Computed values

HISS+SOC predicts that the (010) surface plane of orthorhombic SrMg₂O₃ (space group Immm) (6.2 Å film) has a calculated bandgap energy of 4.05 eV.
PBEsol predicts that the neutral Sn vacancy (VSn) in rhombohedral Y₂SnN (space group R-3m) (28-atom cell) has an electronic density of states near the Fermi level (within about 0.4 eV) of 0.394 states/eV per atom.
r²SCAN gives the (110) surface plane of monoclinic In₂Te (space group C2/m) (12.4 Å film) an electronic density of states near the Fermi level (within about 0.2 eV) of 0.312 states/eV per atom.
PBEsol gives monoclinic La₂Ti₂O₇ (space group C2/m) a volume per atom of 16.2 Å^3/atom. Measurements on La2Ti2O7 (P21) find a volume of 12.65 Å³/atom (diffraction).